Computed values

Compound  Symmetry  Case  observed  Functional  Remark  Result
Ba5La3S8  R-3m  Br atom occupying a S lattice site (next to 4 Ba and 2 La), sublattice concentration 1/16  -  r2SCAN meta-GGA  -  lattice parameter a 8.722 Å; unit-cell edge length c 21.71 Å; average bond length at the dopant site (6 nearest neighbors) 3.219 Å; volume change per atom 0.575 %
IrO3  R-3c  -  -  r2SCAN meta-GGA  -  lattice parameter a 4.807 Å; unit-cell edge length c 12.75 Å; density 9.377 g/cc; average nearest-neighbor distance ⟨d_NN⟩ 1.903 Å; smallest interatomic separation 1.903 Å
MgHfPt2Bi2  Fdd2  -  -  r2SCAN meta-GGA  -  lattice parameter a 9.161 Å; lattice constant b 9.165 Å; unit-cell edge length c 12.98 Å
AgNCO  P2_1/m  Sb atom occupying an O lattice site, sublattice concentration 1/8  -  r2SCAN+D3(BJ)  -  lattice parameter a 3.397 Å; lattice constant b 6.561 Å; unit-cell edge length c 5.550 Å; average distance from the dopant site to its nearest neighbor 2.056 Å; volume change per atom 8.928 %
In7PAs4Sb2  P1  -  -  r2SCAN meta-GGA  -  lattice parameter a 4.388 Å; lattice constant b 9.798 Å; unit-cell edge length c 10.76 Å
BaZn2Bi2  I4/mmm  P atom occupying a Bi lattice site, x_P = 10%  -  r2SCAN meta-GGA  -  lattice parameter a 5.053 Å; unit-cell edge length c 10.80 Å; average bond length at the dopant site (4 nearest neighbors) 2.531 Å; volume change per atom -2.838 %
Y3InO  P63/mmc  Se substituting for O, 1 in 6  -  r2SCAN meta-GGA  -  lattice parameter a 6.871 Å; unit-cell edge length c 5.705 Å; average bond length at the dopant site (6 nearest neighbors) 2.677 Å; volume change per atom 4.576 %
YRu2Ga2C  P4/mmm  -  -  r2SCAN meta-GGA  -  lattice parameter a 4.075 Å; unit-cell edge length c 5.502 Å
PbFe2HfO6  Amm2  H atom occupying an O lattice site (next to 1 Fe and 1 Hf), x_H = 16.7%  -  HSE06 hybrid DFT  not the ground state  lattice parameter a 6.924 Å; lattice constant b 5.861 Å; unit-cell edge length c 8.872 Å; average bond length at the dopant site (2 nearest neighbors) 1.957 Å; volume change per atom 0.222 %
Cu3PSe4  I-42m  Mo atom occupying a P lattice site, sublattice concentration 1/5  -  r2SCAN meta-GGA  -  lattice parameter a 5.508 Å; unit-cell edge length c 10.87 Å; average bond length at the dopant site (4 nearest neighbors) 2.396 Å; volume change per atom 0.825 %
AuAlClBr3  -  Se atom occupying a Br lattice site (site 2 of 3) in a sheet, sublattice concentration 1/18  -  r2SCAN meta-GGA  -  lattice parameter a 6.407 Å; lattice constant b 6.831 Å; geometric thickness (center to center of the outermost atoms) 4.032 Å; average bond length at the dopant site (2 nearest neighbors) 2.374 Å; relative variation of the area per atom -1.453 %
Fr3As  P63/mmc  -  -  r2SCAN meta-GGA  -  lattice parameter a 6.498 Å; unit-cell edge length c 11.56 Å; density 5.847 g/cc; average nearest-neighbor distance ⟨d_NN⟩ 3.777 Å; smallest interatomic separation 3.752 Å
Zr2TiSnTe8  P2/m  As atom occupying a Te lattice site (next to 1 Sn, 1 Ti and 1 Zr), sublattice concentration 1/16  -  r2SCAN+D3(BJ)  -  lattice parameter a 6.540 Å; lattice constant b 7.981 Å; unit-cell edge length c 6.902 Å; average bond length at the dopant site (3 nearest neighbors) 2.636 Å; volume change per atom -1.902 %
Ni3AuC  Pm-3m  B atom occupying a C lattice site, sublattice concentration 1/7  -  r2SCAN meta-GGA  -  lattice parameter a 3.815 Å; average bond length at the dopant site (6 nearest neighbors) 1.951 Å; volume change per atom 0.419 %
MgVO3  Cmcm  In substituting for Mg, 1 in 6  -  HSE06 hybrid DFT  -  lattice parameter a 5.291 Å; lattice constant b 10.28 Å; unit-cell edge length c 5.242 Å; average bond length at the dopant site (5 nearest neighbors) 2.201 Å; volume change per atom 3.143 %
SrV4O10  P-1  Pd atom occupying a vanadium lattice site (site 2 of 4), sublattice concentration 1/8  -  r2SCAN meta-GGA  -  lattice parameter a 6.140 Å; lattice constant b 7.372 Å; unit-cell edge length c 9.042 Å; average bond length at the dopant site (5 nearest neighbors) 1.966 Å; volume change per atom 1.591 %
CdI2-type NiO2  -  Si atom occupying an O lattice site, sublattice concentration 1/18  -  HSE06+D3  -  lattice parameter a 2.794 Å; unit-cell edge length c 4.282 Å; average bond length at the dopant site (3 nearest neighbors) 1.689 Å; volume change per atom -3.590 %
Sc3Ru2Co  C2/m  Mo atom occupying a Ru lattice site, sublattice concentration 1/8  -  r2SCAN meta-GGA  -  lattice parameter a 4.499 Å; lattice constant b 13.45 Å; unit-cell edge length c 3.209 Å; average bond length at the dopant site (8 nearest neighbors) 2.803 Å; volume change per atom 2.042 %
Zn6Se5Te  Cm  -  -  r2SCAN meta-GGA  -  lattice parameter a 15.06 Å; lattice constant b 4.056 Å; unit-cell edge length c 9.670 Å
Co4N  Pm-3m  -  a = 3.738 Å  r2SCAN meta-GGA  -  lattice parameter a 3.705 Å
Zr6NiCl15  Im-3m  -  -  r2SCAN meta-GGA  -  lattice parameter a 10.25 Å
ordered Hf3In0.75Ga0.25  P4/mmm  -  -  r2SCAN meta-GGA  -  lattice parameter a 4.384 Å; unit-cell edge length c 17.52 Å
Mn4As6S3  R3m  P atom occupying an As lattice site (site 2 of 4), sublattice concentration 1/12  -  r2SCAN meta-GGA  -  lattice parameter a 6.721 Å; unit-cell edge length c 16.56 Å; average bond length at the dopant site (4 nearest neighbors) 2.336 Å; volume change per atom -1.550 %
Au3SnBi3  R-3  -  -  DFT (PBEsol)  -  lattice parameter a 8.545 Å; unit-cell edge length c 16.93 Å; density 12.44 g/cc; average nearest-neighbor distance ⟨d_NN⟩ 2.842 Å; smallest interatomic separation 2.838 Å
AgC2N2H4S  P-1  -  -  HSE06 hybrid DFT  -  lattice parameter a 6.116 Å; lattice constant b 6.628 Å; unit-cell edge length c 7.440 Å
Hf2ZrTiN4  P4mm  S atom occupying a N lattice site (next to 1 Hf, 1 Ti and 4 Zr), sublattice concentration 1/16  -  r2SCAN meta-GGA  -  lattice parameter a 3.208 Å; unit-cell edge length c 9.032 Å; average bond length at the dopant site (6 nearest neighbors) 2.420 Å; volume change per atom 3.297 %
Ba2ZrTiO6  Fm-3m  Sb substituting for Ti, 1 in 4  -  r2SCAN meta-GGA  -  lattice parameter a 8.219 Å; average bond length at the dopant site (6 nearest neighbors) 1.987 Å; volume change per atom 1.056 %
Ga5Al3P6As2  Cm  -  -  r2SCAN meta-GGA  -  lattice parameter a 12.92 Å; lattice constant b 3.900 Å; unit-cell edge length c 13.51 Å
AgHg2InS4  I-42m  Al atom occupying a Hg lattice site, sublattice concentration 1/8  -  r2SCAN meta-GGA  -  lattice parameter a 5.907 Å; unit-cell edge length c 11.50 Å; average bond length at the dopant site (4 nearest neighbors) 2.288 Å; volume change per atom -0.944 %
MgY2Rh4P3  C222  As atom occupying a P lattice site (8-fold site), sublattice concentration 1/9  -  r2SCAN meta-GGA  -  lattice parameter a 5.545 Å; lattice constant b 5.546 Å; unit-cell edge length c 10.74 Å; average bond length at the dopant site (8 nearest neighbors) 2.723 Å; volume change per atom 0.831 %
LaZrNi2Ge2  P-3m1  -  -  r2SCAN meta-GGA  -  lattice parameter a 4.188 Å; unit-cell edge length c 7.260 Å
BaZnGa  P6_3/mmc  -  -  r2SCAN meta-GGA  -  lattice parameter a 4.385 Å; unit-cell edge length c 10.33 Å